[SCAN] hexagonal WSi2 in P6222, -1% uniaxial strain along [0001]: average volume per atom = 13.1 Å³/atom; vs observed: unstrained WSi2 (I4/mmm): volume 13.48 Å³/atom (diffraction)
[revM06] LaH3 in P63/mmc: theoretical VBM–CBM gap = 2.65 eV; vs observed: LaH3 (Fm-3m): optical gap 1.87 eV
[LDA] TlScK2Cl6 in R3, No. 146, ordered R3 structure with 100% unlike-atom pairs: theoretical VBM–CBM gap = 3.44 eV
[EAM (force field)] FeCo3 in Pmmn, No. 59: average volume per atom = 11.2 Å³/atom